Computed values

According to r2SCAN, KPb<sub>2</sub>Ta<sub>3</sub>O<sub>10</sub> (potassium lead tantalum oxide) (No. 1) has a formation enthalpy of -2.60 eV atom⁻¹.

Experimentally, VB (Cmcm) has a formation enthalpy of -138.49 kJ/mol (298 K). At the PBE level, VB (vanadium boride) (No. 225) shows a formation enthalpy of -0.43 eV atom⁻¹.

In the lab, LiAlO2 (P41212) shows a volume of 10.43 Å³/atom (345 K, diffraction). At the r2SCAN level, LiAlO<sub>2</sub> (lithium aluminum oxide) (No. 152) shows a cell volume per atom of 9.9 Å³/atom.

At the r2SCAN+U level, NbMoF<sub>6</sub> (niobium molybdenum fluoride) (No. 225) shows a magnetic moment per atom of 0.12 μ_B/atom.